Computed values

compound & space group & method & elastic shear modulus [GPa] & E-modulus [GPa] & lab value \\
\hline
Ni$_3$Sn$_4$ & C2/m & r²SCAN & 55 & 143 & shear modulus 50 GPa (293 K, from Young's modulus and Poisson's ratio measured in compression), Young's modulus 133.3 GPa (298 K) \\
WRuP & Pnma & r²SCAN & 111 & 296 & - \\
Nb$_3$W & Pmma & r²SCAN & 36 & 101 & - \\
W$_6$Fe$_6$C & Fd$\bar{3}$m & r²SCAN & 134 & 345 & - \\
Zr$_3$TaN$_4$ & R$\bar{3}$m & r²SCAN & 159 & 402 & - \\
Cs$_3$GaS$_3$ & C2/m & r²SCAN & 6 & 17 & - \\
V2CrMnSi & P212121 & r²SCAN & 79 & 187 & - \\
Ti$_3$MoN$_4$ & Pm$\bar{3}$m & r²SCAN & 167 & 425 & - \\
Rb2Se2O7 & C2/c & r²SCAN & 10 & 27 & - \\
K$_2$Au$_3$ & Immm & GGA-PBEsol & 17 & 46 & - \\
Sr$_{14}$Ge$_{11}$N$_6$ & Pmn2$_1$ & r2SCAN+rVV10 & 34 & 84 & - \\
L10 PtHg & - & r²SCAN & 36 & 101 & - \\